LDA run on CdZn3SSe3 (space group Cm) finished: V/N = 22.7 Å³/atom
GGA-PBEsol run on MgIrNiGa (space group I-4m2) finished: V/N = 13.3 Å³/atom
GGA-PBEsol run on CaGeF6 (space group Fm-3m) finished: V/N = 16.5 Å³/atom
optB86b-vdW run on Sn2SSeTe2 (space group P3m1), -2% biaxial strain in the (0001) plane finished: V/N = 27.3 Å³/atom
r²SCAN run on CdZnSi2P4 (space group I-4) finished: V/N = 20.1 Å³/atom
GGA-PBEsol run on Ag2CuSiTe4 (space group I-42m) finished: V/N = 27.8 Å³/atom
LDA run on MgSnPAs (space group I212121) finished: V/N = 25.5 Å³/atom
optB88-vdW run on Zr6CSb (space group R-3) finished: V/N = 20.9 Å³/atom
HSE06+D3(BJ) run on Al2SnSi3O11 (space group P1) finished: V/N = 13.2 Å³/atom
BEEF-vdW run on YHfP2 (space group C2/m) finished: V/N = 20.0 Å³/atom
r²SCAN run on HfPt (space group P21/m) finished: V/N = 18.7 Å³/atom [measured: HfPt (Pm-3m): volume = 16.85 Å³/atom (diffraction)]
optB88-vdW run on TaNbAsBi (space group Pc) finished: V/N = 21.0 Å³/atom
optB88-vdW run on RbNa2CuS2 (space group I4/mmm) finished: V/N = 27.4 Å³/atom
mBEEF run on BaAu2GaGe (space group I-4m2), -2.25% biaxial strain in the (110) plane finished: V/N = 22.4 Å³/atom
GGA-PBEsol run on Ba2CoAgC (space group P4/mmm), at 6 GPa finished: V/N = 21.8 Å³/atom
HSE run on Sc6TaSbO2 (space group Fm-3m) finished: V/N = 17.4 Å³/atom
OFR2 run on Ti2NbCu (space group Fm-3m) finished: V/N = 15.3 Å³/atom
HSE06+D3(BJ) run on HfSnS3Se (space group Cm) finished: V/N = 22.2 Å³/atom
PET-MAD-S 1.6 (machine-learned potential) run on ordered Ba0.5Ca0.5F (space group R-3m) finished: V/N = 26.6 Å³/atom
r²SCAN run on Ba3Au2Zn2As4 (space group P-3m1), +3% uniaxial strain along [1-100] finished: V/N = 26.7 Å³/atom
GGA-PBEsol run on CuAu (space group P6/mmm) finished: V/N = 16.1 Å³/atom [measured: CuAu (P4/mmm): volume = 14.39 Å³/atom (diffraction)]
r²SCAN run on SrNiSi (space group P4/nmm), -1% biaxial strain in the (001) plane finished: V/N = 23.3 Å³/atom
LDA run on Ag2Fe2TeS3 (space group C2) (remark: not the ground state; doubtful) finished: V/N = 18.3 Å³/atom
r2SCAN+D3(BJ)-ATM run on K2HfCl4Br2 (space group I4/m) finished: V/N = 29.0 Å³/atom